Simulation summary

| Crystal | Space group | Case | Method | Remark | Result | experiment |
|---|---|---|---|---|---|---|
| Ga4P3As | Amm2 | - | PBEsol | - | calculated energy band gap 1.25 eV | GaP0.75As0.25 (alloy, F-43m): band gap 2.12 eV (300 K, indirect, single-crystal epitaxial film, optical measurement) |
| InNi₄Sb | P6̄m2, No. 187 | neutral vacant Ni site (Va(Ni)) (next to 2 In, 6 Ni and 3 Sb), 36-atom cell, from the pure elements | PBE | - | formation energy -0.27 eV | - |
| GeBiSbTe2Se2 | - | sheet | PBE | doubtful: the cell and its end members may not have kept one structure | mixing energy relative to isostructural GeBiSbTe₄ and GeBiSbSe₄ sheets 17.84 meV atom⁻¹ | - |
| hexagonal LiO | - | - | PBEsol | - | mean atomic volume 8.0 A^3/atom | volume 8.47 Å³/atom (diffraction) |